Relaxed structures from a DFT study of interstitial Pd in BN (F-43m)

They can include metastable forms and reference structures, such as a clean host or a free molecule. Learned potentials proposed many of the starting structures, and made any amorphous part.

A periodic cell (B140N140Pd, charge +2), relaxed in r2SCAN:
281
Lattice="0 -10.829 -7.2194 10.829 7.2194 0 7.2194 0 10.829" pbc="T T T"
N 0.966 -9.849 -6.322
N 2.729 -8.094 -6.316
N 10.061 -4.261 -6.322
B 3.606 -9.023 -5.411
B 1.814 -7.203 -5.411
B 5.388 -7.236 -5.405
B 7.175 -5.45 -5.388
B 9.045 -3.527 -5.399
B 10.848 -1.769 -5.41
N 8.142 -4.528 -4.551
N 2.709 -9.923 -4.508
N 0.911 -8.105 -4.506
N 4.501 -8.126 -4.503
N 2.708 -6.306 -4.505
N 6.293 -6.333 -4.493
N 4.513 -4.51 -4.511
N 6.321 -2.71 -4.52
N 9.936 -2.669 -4.495
B 1.807 -9.02 -3.606
B 3.605 -7.217 -3.603
B 7.21 -7.237 -3.587
B 1.803 -5.413 -3.603
B 5.405 -5.415 -3.601
B 9.026 -5.419 -3.614
B 3.615 -3.61 -3.608
B 7.224 -3.613 -3.624
B 10.832 -3.599 -3.606
B 9.024 -1.792 -3.603
B 10.83 -0.003 -3.608
N 2.707 -8.12 -2.703
N 6.309 -8.123 -2.702
N 4.506 -6.312 -2.703
N 8.119 -6.316 -2.713
N 2.702 -4.508 -2.698
N 6.321 -4.512 -2.716
N 9.927 -4.508 -2.716
N 4.511 -2.71 -2.71
N 8.123 -2.711 -2.718
N 11.734 -2.703 -2.706
N 6.31 -0.914 -2.715
N 9.926 -0.898 -2.702
N 8.105 0.877 -2.719
N 11.729 0.9 -2.7
B 3.61 -9.022 -1.805
B 5.413 -7.211 -1.806
B 3.615 -5.417 -1.798
B 7.222 -5.41 -1.811
B 10.828 -5.409 -1.812
B 1.835 -3.617 -1.782
B 5.419 -3.611 -1.808
B 9.025 -3.61 -1.811
B 12.634 -3.607 -1.806
B 3.621 -1.805 -1.81
B 7.215 -1.815 -1.812
B 10.829 -1.808 -1.803
B 5.403 -0.018 -1.815
B 9.015 -0.02 -1.806
B 12.637 -0.01 -1.799
B 7.165 1.74 -1.825
B 10.823 1.757 -1.794
Pd 10.072 4.397 -1.088
N 4.515 -8.11 -0.912
N 8.129 -8.109 -0.915
N 2.719 -6.33 -0.897
N 6.319 -6.307 -0.91
N 9.931 -6.309 -0.911
N 4.513 -4.511 -0.903
N 8.124 -4.508 -0.909
N 11.732 -4.508 -0.907
N 2.707 -2.707 -0.899
N 6.316 -2.711 -0.907
N 9.926 -2.708 -0.906
N 13.538 -2.705 -0.904
N 4.505 -0.911 -0.907
N 8.116 -0.913 -0.905
N 11.733 -0.907 -0.899
N 0.958 -0.822 -0.92
N 6.291 0.871 -0.907
N 9.92 0.883 -0.896
N 8.062 2.639 -0.911
N 11.76 2.656 -0.872
B 5.42 -8.989 -0.023
B 3.621 -7.223 0.002
B 7.228 -7.2 -0.013
B 5.421 -5.411 -0.002
B 9.029 -5.406 -0.008
B 12.629 -5.407 -0.006
B 3.621 -3.616 0.007
B 7.222 -3.611 -0.003
B 10.829 -3.608 -0.003
B 14.439 -3.597 -0.007
B 1.83 -1.8 0
B 5.413 -1.814 -0.002
B 9.022 -1.814 -0.001
B 12.636 -1.807 0.001
B 3.611 -0.002 -0.003
B 7.207 -0.024 0
B 10.833 -0.023 0.01
B 9.017 1.748 0.014
B 5.379 1.771 0.001
B 12.675 1.752 0.026
B 7.109 3.503 0.002
B 9.09 5.986 -0.026
B 11.004 3.388 0.249
N 9.021 4.764 0.458
N 6.328 -8.095 0.884
N 4.519 -6.313 0.9
N 8.13 -6.304 0.893
N 11.737 -6.31 0.896
N 2.718 -4.521 0.913
N 6.32 -4.51 0.9
N 9.931 -4.507 0.899
N 13.541 -4.505 0.903
N 4.51 -2.711 0.903
N 8.121 -2.71 0.902
N 11.732 -2.707 0.901
N 15.346 -2.66 0.868
N 2.703 -0.902 0.9
N 6.309 -0.914 0.903
N 9.925 -0.913 0.906
N 13.54 -0.901 0.901
N 4.494 0.884 0.904
N 8.11 0.878 0.91
N 11.743 0.873 0.918
N 6.255 2.641 0.912
N 11.748 4.507 0.931
N 9.931 2.61 0.972
N 7.936 4.228 1.03
B 7.241 -8.969 1.781
B 5.423 -7.205 1.797
B 9.038 -7.197 1.794
B 3.622 -5.422 1.812
B 7.226 -5.408 1.799
B 10.833 -5.405 1.801
B 5.419 -3.613 1.805
B 9.026 -3.61 1.802
B 12.629 -3.6 1.804
B 16.249 -3.494 1.753
B 3.613 -1.809 1.809
B 7.218 -1.814 1.806
B 10.829 -1.811 1.808
B 14.437 -1.781 1.797
B 1.815 0.017 1.806
B 5.405 -0.015 1.808
B 9.022 -0.024 1.816
B 12.643 -0.015 1.815
B 7.197 1.761 1.826
B 12.668 3.595 1.847
B 10.813 5.437 1.799
B 10.841 1.732 1.858
B 8.994 3.491 1.908
N 15.322 -4.352 2.64
N 6.346 -9.855 2.676
N 8.143 -8.091 2.696
N 6.324 -6.309 2.703
N 9.937 -6.304 2.703
N 4.517 -4.514 2.709
N 8.125 -4.509 2.706
N 11.738 -4.509 2.707
N 6.316 -2.711 2.709
N 9.929 -2.711 2.708
N 13.521 -2.679 2.704
N 4.508 -0.91 2.709
N 8.119 -0.914 2.713
N 11.731 -0.908 2.712
N 15.345 -0.887 2.699
N 6.303 0.88 2.718
N 9.927 0.865 2.735
N 13.541 0.899 2.709
N 11.736 2.692 2.72
N 9.909 4.5 2.714
N 13.545 4.509 2.717
N 11.731 6.326 2.703
N 8.106 2.628 2.775
B 7.305 -10.671 3.599
B 9.063 -8.971 3.606
B 7.231 -7.201 3.603
B 10.839 -7.203 3.607
B 5.418 -5.415 3.606
B 9.029 -5.407 3.607
B 12.635 -5.412 3.609
B 7.221 -3.611 3.606
B 10.831 -3.609 3.61
B 14.41 -3.541 3.606
B 5.414 -1.81 3.609
B 9.028 -1.813 3.61
B 12.627 -1.795 3.61
B 16.251 -1.763 3.6
B 3.609 0 3.611
B 7.217 -0.014 3.615
B 10.834 -0.019 3.621
B 14.44 0.004 3.607
B 5.408 1.8 3.615
B 9.022 1.765 3.646
B 12.639 1.795 3.616
B 10.827 3.607 3.616
B 14.445 3.604 3.614
B 12.633 5.419 3.61
N 8.128 -6.307 4.513
N 11.736 -6.311 4.514
N 6.318 -4.512 4.512
N 9.928 -4.509 4.515
N 13.554 -4.52 4.5
N 4.513 -2.71 4.514
N 8.122 -2.71 4.515
N 11.736 -2.711 4.512
N 15.34 -2.668 4.509
N 6.316 -0.909 4.516
N 9.932 -0.914 4.516
N 13.535 -0.897 4.509
N 17.156 -0.886 4.507
N 4.51 0.901 4.514
N 8.123 0.882 4.528
N 11.734 0.897 4.512
N 15.342 0.902 4.506
N 9.928 2.7 4.513
N 13.536 2.704 4.508
N 11.729 4.514 4.504
N 13.536 6.319 4.511
B 7.219 -5.415 5.408
B 10.83 -5.409 5.417
B 5.409 -3.616 5.402
B 9.025 -3.61 5.411
B 12.638 -3.61 5.414
B 7.224 -1.805 5.403
B 10.839 -1.808 5.409
B 14.434 -1.789 5.413
B 5.416 0.005 5.405
B 9.038 -0.001 5.407
B 12.635 -0.001 5.408
B 16.242 -0.002 5.404
B 7.225 1.816 5.405
B 10.835 1.806 5.408
B 14.431 1.795 5.4
B 9.029 3.617 5.407
B 12.625 3.609 5.4
B 14.435 5.416 5.406
N 8.117 -4.507 6.324
N 6.315 -2.706 6.316
N 9.93 -2.708 6.318
N 8.133 -0.894 6.307
N 11.737 -0.906 6.31
N 15.339 -0.9 6.313
N 6.321 0.926 6.297
N 9.937 0.906 6.308
N 13.533 0.898 6.308
N 17.144 0.891 6.305
N 11.732 2.71 6.307
N 15.331 2.698 6.303
N 13.524 4.514 6.301
N 15.344 6.321 6.316
B 7.202 -3.614 7.189
B 9.069 -1.773 7.178
B 12.635 -1.811 7.213
B 10.848 0.009 7.201
B 14.426 -0.016 7.207
B 7.246 0.069 7.158
B 9.043 1.832 7.198
B 12.626 1.799 7.202
B 16.218 1.752 7.174
B 10.834 3.62 7.207
B 14.391 3.597 7.171
B 16.244 5.421 7.187
N 8.12 -2.69 8.128
N 9.945 -0.889 8.107
N 6.331 -0.83 8.076
N 8.146 0.939 8.098
N 11.735 0.903 8.111
N 9.939 2.723 8.109
N 13.523 2.697 8.108
N 17.118 2.658 8.091
N 15.306 4.509 8.092
B 7.455 -1.475 8.796
B 15.981 3.38 8.819
B 9.093 0.073 8.995
B 10.846 1.825 9.009
B 12.628 3.613 9.013
B 14.431 5.431 9.028
N 9.954 0.933 9.917
N 11.736 2.713 9.92
N 13.543 4.509 9.931

A periodic cell (B140N140Pd), relaxed in r2SCAN:
281
Lattice="0 -10.829 -7.2194 10.829 7.2194 0 7.2194 0 10.829" pbc="T T T"
N 0.879 -9.894 -6.298
N 2.705 -8.124 -6.326
N 9.828 -4.493 -6.231
B 3.601 -9.027 -5.42
B 1.804 -7.223 -5.421
B 5.409 -7.227 -5.421
B 7.205 -5.419 -5.409
B 8.973 -3.599 -5.375
B 10.815 -1.783 -5.4
N 2.696 -9.904 -4.49
N 0.896 -8.11 -4.503
N 4.508 -8.131 -4.521
N 2.71 -6.335 -4.528
N 6.311 -6.328 -4.516
N 4.52 -4.527 -4.528
N 8.093 -4.512 -4.489
N 6.33 -2.712 -4.523
N 9.909 -2.695 -4.495
B 1.796 -9.009 -3.596
B 3.61 -7.23 -3.617
B 7.214 -7.225 -3.615
B 1.812 -5.438 -3.63
B 5.418 -5.432 -3.616
B 9.001 -5.411 -3.596
B 3.62 -3.634 -3.633
B 7.216 -3.617 -3.603
B 10.809 -3.596 -3.591
B 9.019 -1.798 -3.6
B 10.824 0.006 -3.603
N 2.728 -4.574 -2.756
N 4.601 -2.769 -2.767
N 2.703 -8.117 -2.703
N 6.314 -8.128 -2.718
N 4.524 -6.34 -2.717
N 8.119 -6.32 -2.71
N 6.341 -4.545 -2.707
N 9.915 -4.509 -2.699
N 8.119 -2.711 -2.7
N 11.723 -2.698 -2.698
N 6.331 -0.912 -2.714
N 9.922 -0.898 -2.699
N 8.123 0.901 -2.707
N 11.732 0.898 -2.705
B 3.605 -9.021 -1.805
B 5.421 -7.234 -1.809
B 3.639 -5.453 -1.808
B 7.233 -5.438 -1.801
B 10.829 -5.407 -1.807
B 1.878 -3.706 -1.817
B 5.479 -3.689 -1.795
B 9.023 -3.61 -1.797
B 12.63 -3.602 -1.803
B 7.229 -1.814 -1.799
B 10.824 -1.8 -1.797
B 5.436 -0.017 -1.818
B 9.023 0.001 -1.8
B 12.634 0.002 -1.799
B 7.216 1.798 -1.807
B 10.832 1.803 -1.802
B 3.944 -2.144 -1.645
Pd 2.265 -1.344 -1.343
N 2.985 -3.08 -0.967
N 4.51 -8.123 -0.904
N 8.123 -8.099 -0.936
N 2.713 -6.323 -0.897
N 6.34 -6.346 -0.901
N 9.931 -6.309 -0.914
N 4.598 -4.612 -0.883
N 8.13 -4.524 -0.899
N 11.731 -4.506 -0.904
N 6.345 -2.738 -0.889
N 9.925 -2.708 -0.896
N 13.533 -2.702 -0.903
N 4.61 -0.958 -0.869
N 8.123 -0.908 -0.896
N 11.729 -0.9 -0.897
N 6.316 0.893 -0.905
N 9.926 0.9 -0.897
N 8.104 2.691 -0.9
N 11.743 2.696 -0.891
N 9.865 4.463 -0.882
N 0.531 -0.968 -0.626
B 5.407 -9.019 -0.004
B 3.612 -7.223 0.005
B 7.227 -7.223 -0.007
B 5.454 -5.466 0.011
B 9.032 -5.417 0
B 12.639 -5.407 -0.005
B 7.238 -3.63 0.014
B 10.832 -3.607 0.003
B 14.437 -3.604 -0.002
B 5.469 -1.834 0.049
B 9.026 -1.809 0.008
B 12.633 -1.801 0.002
B 3.593 -0.017 -0.017
B 7.223 -0.008 0.004
B 10.827 -0.002 0.006
B 5.412 1.799 -0.01
B 9.014 1.794 0.002
B 12.64 1.792 0.016
B 7.209 3.602 0
B 10.806 3.586 0.01
B 8.987 5.412 0.029
B 3.685 -3.739 0.074
B 1.466 -1.645 0.335
N 6.306 -8.11 0.898
N 4.52 -6.334 0.916
N 8.129 -6.32 0.899
N 11.741 -6.308 0.893
N 2.716 -4.557 0.947
N 6.335 -4.53 0.915
N 9.933 -4.514 0.902
N 13.539 -4.507 0.899
N 4.531 -2.731 0.936
N 8.131 -2.717 0.912
N 11.733 -2.706 0.904
N 15.334 -2.701 0.901
N 6.339 -0.914 0.925
N 9.927 -0.906 0.908
N 13.535 -0.902 0.905
N 4.499 0.889 0.889
N 8.118 0.894 0.905
N 11.73 0.895 0.91
N 6.309 2.698 0.898
N 9.912 2.691 0.91
N 8.099 4.502 0.914
N 2.652 -0.87 1
N 11.671 4.452 0.992
B 7.191 -8.992 1.803
B 5.412 -7.22 1.809
B 9.03 -7.211 1.796
B 7.229 -5.421 1.813
B 10.837 -5.413 1.8
B 5.429 -3.624 1.827
B 9.033 -3.616 1.81
B 12.638 -3.608 1.803
B 16.231 -3.594 1.811
B 3.594 -1.818 1.826
B 7.233 -1.814 1.82
B 10.832 -1.807 1.809
B 14.436 -1.8 1.806
B 5.409 -0.01 1.803
B 9.024 -0.005 1.809
B 12.635 -0.003 1.81
B 7.212 1.798 1.8
B 10.826 1.797 1.81
B 14.444 1.781 1.828
B 9.007 3.603 1.808
B 12.633 3.581 1.837
B 1.777 0.048 1.859
B 10.75 5.424 1.87
N 6.273 -9.882 2.716
N 8.115 -8.109 2.699
N 6.319 -6.318 2.711
N 9.933 -6.316 2.702
N 4.519 -4.522 2.722
N 8.13 -4.517 2.712
N 11.737 -4.513 2.704
N 15.336 -4.507 2.713
N 6.326 -2.715 2.719
N 9.932 -2.711 2.71
N 13.537 -2.705 2.706
N 4.503 -0.905 2.706
N 8.126 -0.907 2.713
N 11.734 -0.904 2.708
N 15.333 -0.892 2.711
N 6.308 0.898 2.699
N 9.925 0.9 2.706
N 13.54 0.893 2.718
N 8.112 2.703 2.701
N 11.727 2.696 2.72
N 9.893 4.513 2.731
N 13.528 4.505 2.721
N 11.701 6.33 2.735
B 9.011 -9.003 3.593
B 7.216 -7.213 3.613
B 10.833 -7.217 3.602
B 5.42 -5.417 3.617
B 9.029 -5.417 3.611
B 12.638 -5.415 3.605
B 7.226 -3.615 3.616
B 10.835 -3.612 3.608
B 14.436 -3.605 3.612
B 5.409 -1.807 3.607
B 9.031 -1.805 3.612
B 12.64 -1.805 3.607
B 16.22 -1.782 3.615
B 3.602 0.004 3.613
B 7.212 -0.001 3.599
B 10.835 0.002 3.606
B 14.44 0 3.61
B 5.408 1.799 3.602
B 9.021 1.81 3.595
B 12.639 1.801 3.609
B 10.823 3.616 3.607
B 14.442 3.606 3.616
B 12.625 5.42 3.619
B 17.92 -3.537 3.685
N 8.122 -6.317 4.512
N 11.735 -6.321 4.503
N 6.321 -4.514 4.517
N 9.932 -4.514 4.51
N 13.536 -4.514 4.51
N 4.512 -2.707 4.513
N 8.124 -2.707 4.508
N 11.739 -2.709 4.505
N 15.324 -2.694 4.519
N 6.301 -0.9 4.495
N 9.932 -0.897 4.506
N 13.547 -0.899 4.503
N 17.137 -0.888 4.518
N 4.504 0.905 4.508
N 8.113 0.913 4.489
N 11.745 0.91 4.496
N 15.344 0.904 4.514
N 9.928 2.73 4.483
N 13.541 2.709 4.511
N 11.728 4.519 4.509
N 13.531 6.323 4.513
B 7.222 -5.412 5.418
B 10.832 -5.425 5.404
B 5.418 -3.608 5.418
B 9.028 -3.607 5.413
B 12.639 -3.613 5.407
B 7.199 -1.799 5.392
B 10.845 -1.799 5.402
B 14.438 -1.801 5.411
B 5.404 0.002 5.405
B 9.022 0.029 5.377
B 12.658 0.005 5.391
B 16.241 0.007 5.42
B 7.213 1.808 5.398
B 10.84 1.844 5.363
B 14.447 1.81 5.412
B 9.028 3.623 5.392
B 12.642 3.619 5.409
B 14.44 5.419 5.413
N 9.947 0.988 6.218
N 8.128 -4.515 6.314
N 6.314 -2.702 6.315
N 9.938 -2.697 6.306
N 8.073 -0.882 6.255
N 11.777 -0.894 6.273
N 15.34 -0.899 6.32
N 6.301 0.909 6.303
N 13.551 0.908 6.307
N 17.145 0.906 6.321
N 11.744 2.724 6.299
N 15.346 2.71 6.316
N 13.541 4.52 6.312
N 15.339 6.322 6.316
B 9.012 -1.732 7.123
B 10.902 0.075 7.091
B 9.034 1.869 7.14
B 7.222 -3.608 7.222
B 12.666 -1.807 7.191
B 7.196 0.009 7.196
B 14.445 0.002 7.216
B 12.657 1.819 7.205
B 16.247 1.808 7.222
B 10.843 3.628 7.199
B 14.446 3.616 7.214
B 16.242 5.417 7.222
N 9.862 -0.626 7.75
N 8.119 -2.711 8.118
N 6.306 -0.891 8.133
N 11.765 0.921 8.098
N 8.062 0.991 8.061
N 9.94 2.735 8.091
N 13.548 2.716 8.115
N 17.144 2.704 8.128
N 15.338 4.514 8.123
B 9.184 0.334 8.685
B 10.878 1.858 8.996
B 12.649 3.622 9.015
B 16.221 3.589 9.031
B 14.441 5.42 9.024
B 7.123 -1.818 9.097
N 9.96 1 9.871
N 11.755 2.729 9.915
N 13.542 4.516 9.922

A periodic cell (B140N140Pd, charge -2), relaxed in r2SCAN:
281
Lattice="0 -10.829 -7.2194 10.829 7.2194 0 7.2194 0 10.829" pbc="T T T"
B 10.824 -3.612 -7.216
N 0.895 -9.933 -6.311
N 2.693 -8.13 -6.308
N 9.926 -4.515 -6.313
B 3.601 -9.019 -5.413
B 1.781 -7.246 -5.39
B 5.402 -7.212 -5.423
B 7.214 -5.408 -5.421
B 9.019 -3.614 -5.408
B 10.817 -1.819 -5.402
N 2.704 -9.931 -4.51
N 0.887 -8.146 -4.492
N 4.506 -8.123 -4.51
N 6.313 -6.313 -4.516
N 4.503 -4.508 -4.498
N 8.127 -4.515 -4.504
N 6.37 -2.699 -4.455
N 9.924 -2.717 -4.5
N 2.691 -6.385 -4.442
B 1.803 -9.035 -3.599
B 3.601 -7.242 -3.589
B 7.215 -7.214 -3.618
B 1.784 -5.432 -3.587
B 5.404 -5.406 -3.616
B 9.025 -5.415 -3.608
B 3.602 -3.608 -3.616
B 7.236 -3.604 -3.588
B 10.828 -3.616 -3.601
B 5.421 -1.79 -3.598
B 9.028 -1.808 -3.593
B 10.822 -0.01 -3.594
N 2.713 -8.141 -2.695
N 6.318 -8.117 -2.715
N 4.513 -6.32 -2.704
N 8.121 -6.318 -2.712
N 2.699 -4.514 -2.704
N 6.318 -4.512 -2.704
N 9.93 -4.517 -2.702
N 4.506 -2.699 -2.709
N 8.136 -2.707 -2.685
N 11.734 -2.718 -2.701
N 6.32 -0.89 -2.692
N 9.927 -0.907 -2.694
N 8.119 0.9 -2.697
N 11.722 0.894 -2.691
B 3.63 -9.031 -1.82
B 5.42 -7.216 -1.811
B 3.608 -5.412 -1.813
B 7.218 -5.415 -1.809
B 10.833 -5.42 -1.801
B 1.802 -3.606 -1.811
B 5.403 -3.604 -1.82
B 9.03 -3.61 -1.792
B 12.647 -3.617 -1.808
B 3.605 -1.798 -1.812
B 7.218 -1.8 -1.8
B 10.838 -1.805 -1.799
B 5.412 0.01 -1.799
B 9.024 0.002 -1.8
B 12.64 -0.001 -1.809
B 7.22 1.802 -1.799
B 10.824 1.812 -1.806
N 4.527 -8.121 -0.913
N 8.12 -8.121 -0.907
N 2.715 -6.312 -0.91
N 6.319 -6.317 -0.907
N 9.925 -6.322 -0.908
N 4.507 -4.508 -0.911
N 8.117 -4.515 -0.908
N 11.74 -4.522 -0.908
N 2.705 -2.701 -0.906
N 6.292 -2.703 -0.923
N 9.936 -2.705 -0.898
N 13.586 -2.713 -0.944
N 0.898 -0.9 -0.899
N 4.503 -0.894 -0.905
N 8.121 -0.896 -0.899
N 11.752 -0.893 -0.925
N 6.315 0.907 -0.897
N 9.931 0.923 -0.919
N 8.131 2.695 -0.895
N 11.733 2.717 -0.907
N 9.926 4.512 -0.898
B 12.704 -1.803 -0.062
B 5.422 -9.026 -0.006
B 3.628 -7.214 -0.012
B 7.221 -7.221 -0.002
B 5.411 -5.413 -0.01
B 9.026 -5.411 0.005
B 12.649 -5.432 -0.014
B 3.611 -3.602 -0.01
B 7.185 -3.606 -0.033
B 10.847 -3.598 -0.001
B 14.474 -3.621 -0.029
B 1.803 -1.802 -0.003
B 5.403 -1.797 -0.01
B 9.029 -1.804 0
B 3.603 0.007 -0.002
B 7.217 0.006 0.001
B 10.838 0.038 -0.038
B 5.41 1.813 0.001
B 9.028 1.805 -0.002
B 12.644 1.82 -0.012
B 7.233 3.594 -0.003
B 10.83 3.612 -0.002
B 9.021 5.413 0.001
N 11.735 -6.372 0.848
N 13.608 -4.527 0.84
N 8.046 -2.71 0.84
N 11.857 -2.695 0.779
N 9.95 -0.834 0.837
N 6.317 -8.126 0.898
N 4.519 -6.312 0.892
N 8.113 -6.327 0.902
N 2.717 -4.498 0.894
N 6.297 -4.519 0.89
N 9.916 -4.498 0.912
N 4.509 -2.701 0.896
N 15.356 -2.71 0.892
N 2.704 -0.9 0.902
N 6.297 -0.89 0.893
N 13.578 -0.886 0.88
N 4.502 0.908 0.902
N 8.121 0.908 0.9
N 11.754 0.935 0.884
N 6.317 2.706 0.903
N 9.931 2.71 0.901
N 8.128 4.508 0.905
N 11.733 4.514 0.902
B 11.117 -1.561 1.563
B 7.216 -9.028 1.805
B 5.404 -7.232 1.803
B 9.023 -7.221 1.813
B 7.17 -5.46 1.813
B 3.634 -5.393 1.798
B 10.862 -5.433 1.789
B 8.821 -3.685 1.788
B 12.695 -3.65 1.754
B 5.416 -3.606 1.799
B 16.243 -3.614 1.804
B 3.609 -1.802 1.801
B 7.191 -1.791 1.791
B 14.447 -1.809 1.802
B 1.801 -0.001 1.807
B 5.403 0.011 1.799
B 9.029 0.007 1.802
B 12.706 0.065 1.794
B 7.214 1.811 1.8
B 10.84 1.811 1.796
B 9.025 3.611 1.803
B 12.64 3.613 1.8
B 10.829 5.413 1.806
N 11.96 -4.722 2.466
B 10.517 -2.487 2.487
N 6.314 -9.932 2.709
N 8.107 -8.135 2.71
N 6.28 -6.351 2.709
N 9.916 -6.336 2.717
N 8.008 -4.606 2.719
N 4.523 -4.5 2.704
N 15.348 -4.518 2.705
N 6.306 -2.705 2.706
N 13.559 -2.706 2.701
N 4.508 -0.9 2.702
N 15.345 -0.907 2.705
N 8.048 -0.838 2.707
N 11.859 -0.775 2.687
N 6.296 0.924 2.701
N 9.934 0.909 2.698
N 13.588 0.949 2.7
N 8.122 2.709 2.703
N 11.74 2.711 2.704
N 9.93 4.511 2.708
N 13.54 4.513 2.705
N 11.732 6.313 2.71
N 9.276 -2.759 2.756
B 9.015 -9.024 3.615
B 7.181 -7.257 3.624
B 10.821 -7.215 3.615
B 5.411 -5.421 3.618
B 12.655 -5.429 3.567
B 7.175 -3.636 3.638
B 14.436 -3.612 3.609
B 5.414 -1.802 3.608
B 12.696 -1.755 3.646
B 16.232 -1.818 3.616
B 3.612 0 3.606
B 7.187 0.033 3.601
B 10.849 0.007 3.589
B 14.472 0.025 3.618
B 5.409 1.815 3.599
B 9.025 1.805 3.604
B 12.65 1.811 3.606
B 10.833 3.608 3.607
B 14.446 3.611 3.607
B 12.637 5.411 3.609
B 8.963 -5.478 3.668
Pd 10.844 -3.715 3.717
B 8.823 -1.788 3.679
N 8.04 -6.397 4.534
N 11.721 -6.331 4.511
N 6.289 -4.527 4.533
N 13.552 -4.509 4.508
N 4.514 -2.709 4.51
N 15.342 -2.712 4.521
N 6.302 -0.893 4.513
N 9.917 -0.91 4.489
N 17.121 -0.932 4.524
N 13.607 -0.841 4.524
N 4.521 0.904 4.498
N 8.116 0.912 4.508
N 11.741 0.907 4.51
N 15.356 0.913 4.523
N 9.929 2.706 4.506
N 13.545 2.709 4.51
N 11.736 4.507 4.509
N 13.542 6.31 4.506
N 8.012 -2.717 4.602
N 11.962 -2.465 4.719
N 9.646 -4.777 4.776
B 7.189 -5.439 5.444
B 5.404 -3.616 5.429
B 12.657 -3.566 5.43
B 10.863 -1.786 5.428
B 14.456 -1.795 5.435
B 5.419 0.001 5.404
B 9.027 -0.004 5.403
B 12.649 0.014 5.428
B 16.24 -0.008 5.43
B 7.221 1.809 5.409
B 10.834 1.798 5.407
B 14.445 1.806 5.422
B 9.024 3.61 5.411
B 12.64 3.602 5.41
B 14.447 5.409 5.408
B 10.771 -5.453 5.453
B 8.965 -3.664 5.474
B 7.174 -1.813 5.455
N 6.283 -2.709 6.347
N 9.918 -2.712 6.332
N 8.114 -0.9 6.321
N 15.352 -0.901 6.338
N 6.321 0.904 6.31
N 9.924 0.905 6.314
N 13.546 0.913 6.327
N 17.128 0.887 6.341
N 11.734 2.692 6.301
N 15.338 2.703 6.327
N 13.548 4.5 6.303
N 15.36 6.313 6.298
N 8.043 -4.527 6.394
N 11.734 -0.844 6.368
B 9.024 -1.809 7.216
B 7.221 -0.001 7.217
B 10.833 0.021 7.236
B 14.441 0.002 7.23
B 9.023 1.804 7.216
B 12.637 1.805 7.222
B 16.235 1.799 7.235
B 10.835 3.589 7.201
B 14.441 3.603 7.223
B 16.237 5.409 7.226
B 7.185 -3.617 7.251
N 8.111 -2.703 8.13
N 6.316 -0.903 8.123
N 9.92 -0.894 8.127
N 8.117 0.902 8.121
N 11.73 0.92 8.138
N 9.922 2.701 8.118
N 13.543 2.697 8.121
N 17.126 2.706 8.143
N 15.348 4.501 8.124
B 7.217 -1.804 9.026
B 9.021 0.002 9.024
B 10.827 1.814 9.03
B 12.642 3.599 9.017
B 16.239 3.603 9.034
B 14.455 5.398 9.015
N 9.919 0.905 9.93
N 11.729 2.707 9.929
N 13.588 4.46 9.922
